Calculated properties

r2SCAN gives Ti4SiC3 in P63/mmc (no spin) a bulk elastic modulus of 206 GPa.

r²SCAN+U gives YGa8V7O24 in P-3m1, trigonal a modulus of rigidity of 85 GPa and an E of 225 GPa.

r²SCAN+rVV10 gives WO(SO4)2 in P21/c, monoclinic a V/N of 13.4 Å3/atom. When it is measured, the volume is 13.77 Å³/atom (153 K, diffraction).

r2SCAN predicts that α-cobalt(II) sulfate has a crystallographic density Dx of 3.87 g/cm3 and a cohesive energy (E_coh) of 4.58 eV/atom. In the lab, it shows a density of 3.86 g/cm³ (α, 298 K, crystallographic).

r2SCAN predicts that a (100) slab of CuPSe in Pnma, orthorhombic has a specific surface energy of 0.38 J/m².

r2SCAN predicts that a (110) slab of Ag26MgF27 in Fm-3m, cubic has a work function φ of 5.02 eV.

r²SCAN+rVV10 (on a learned potential's structures, which DFT didn't relax again where its forces were small, with any size correction from that potential's own relaxations) predicts that Ba2ZrO3 in Immm, orthorhombic (ion: O, by: vacancy, directions: 1) has an O vacancy migration barrier along the lowest-energy path of 1.30 eV.

r2SCAN predicts that BiInO4 in Cmmm, orthorhombic has a ΔHf of -1.30 eV/atom.

HSE06 gives orthorhombic barium disilicide in Pnma, orthorhombic a computed min. direct gap of 1.41 eV. Experiment gives BaSi2 (Pnma) a smallest direct gap of 1.39 eV (film, 500 nm, 295 K, direct absorption edge from photocurrent spectrum).

r²SCAN, against HSE06's band edges predicts that interstitial nickel in aluminum tantalate in C2/m, monoclinic has a donor energy level below the bottom of the conduction band of 1.49 eV and a deepest defect energy level (above the VBM or below the CBM, whichever is closer) of 2.67 eV.

r2SCAN gives Ga14AlWO24 in P1, triclinic a V/N of 10.6 Å3/atom.

r2SCAN predicts that a (110) slab of MgGa2SiN4 in Pmn21, orthorhombic has a specific surface energy of 1.80 J/m².

HSE06 predicts that InGa2AlO6 in C2/c, monoclinic has a computed min. direct gap of 3.88 eV and a computed Eg (with SOC) of 3.85 eV.

a search for surface states (r²SCAN) predicts that Cu2B2SeS3 in C2 (remark: may differ on a face or cut of like energy) has a computed energy depth to which empty surface states extend into the bandgap of 0.35 eV, a computed extent of occupied surface states into the band gap of 0.00 eV and a computed portion of the bandgap spanned by surface states of 0.35 eV.

r²SCAN+rVV10 predicts that a (0001) slab of AlGeSe in R-3m, rhombohedral has a semilocal EA of 3.48 eV and an E_vac − E_VBM (semilocal DFT) of 4.55 eV.

r2SCAN gives Sb5Se8 in F-43m a crystallographic density Dx of 4.97 g/cm3, an energy above the convex hull of competing phases of 76 meV/atom, a cohesive energy (E_coh) of 2.73 eV/atom and a N(EF) of 0.42 per eV per atom.

a hydrogen-like model (on r²SCAN's band mass) gives a lithium-on-magnesium substitution in CaMg2As2 in P-3m1, trigonal (remark: a hydrogen-like estimate) a deepest defect energy level (above the VBM or below the CBM, whichever is closer) of 0.03 eV and an acceptor transition level of the dopant relative to the valence-band maximum of 0.03 eV.

r²SCAN+rVV10 gives In2GeSe in P21/m, monoclinic a net magnetization of 0.00 μ_B/atom.

r²SCAN+rVV10 gives Y6Al2N in Fm-3m, cubic a bulk elastic modulus of 66 GPa.

r²SCAN+U gives the (100) surface of YVO3 in Pnma (on: cation) an adsorption energy for CO bound to a cationic metal or metalloid centre of -0.81 eV.

r2SCAN predicts that Nb2SnB in P63/mmc, hexagonal has a bulk elastic modulus of 160 GPa.

r2SCAN predicts that a (10-17) slab of Ti2Ta2C3 in R-3m, rhombohedral (remark: on (10−17), next to Ta) has an energy barrier for H2O dissociation from the molecularly adsorbed state (r²SCAN) of 0.18 eV, a r2SCAN saddle-point energy for H2O dissociation of -0.632 eV and a r2SCAN energy of H2O fragments coadsorbed on neighboring sites of -2.56 eV.

r2SCAN gives a (101) slab of ScMoSi in Pnma, orthorhombic a work function φ of 3.64 eV.

r2SCAN predicts that Ca7Ge3O2 in Cmmm, orthorhombic has a computed energy gap of 0.00 eV.

r²SCAN+rVV10 predicts that rhombohedral antimony(III) telluride in R-3m, rhombohedral has a crystallographic density Dx of 6.33 g/cm3, an energy above the convex hull of competing phases of -36 meV/atom and a cohesive energy (E_coh) of 2.75 eV/atom. As measured, it has a density of 6.44 g/cm³ (tetradymite) and a cohesive energy of 2.53 eV per atom (heats of formation).

r2SCAN gives Zr48Ge16C in P2, monoclinic (NSP calculation) a V/N of 20.9 Å3/atom.

r2SCAN predicts that Y2Bi2O7 in P21, monoclinic has a net magnetization of 0.00 μ_B/atom.

vdW-DF-cx gives InAsTe3 in P21/m, monoclinic a net magnetization of 0.00 μ_B/atom.

r²SCANh predicts that Al31BC16Se8S8 in P1, triclinic has a V/N of 15.6 Å3/atom.

G₀W₀@r²SCAN (with r²SCAN's spin-orbit coupling added) predicts that cadmium arsenate in P21/c, monoclinic has a minimum vertical band gap from one-shot GW with spin-orbit coupling of 4.38 eV and a computed direct QP gap minus fundamental QP gap (G_0W_0, SOC included) of 0.18 eV.

HSE06 predicts that Ba17PbCr12S36 in C2, monoclinic has a ΔHf of -1.67 eV/atom.

r2SCAN predicts that BiRuO5 in P1, triclinic has a modulus of rigidity of 11 GPa and an E of 29 GPa.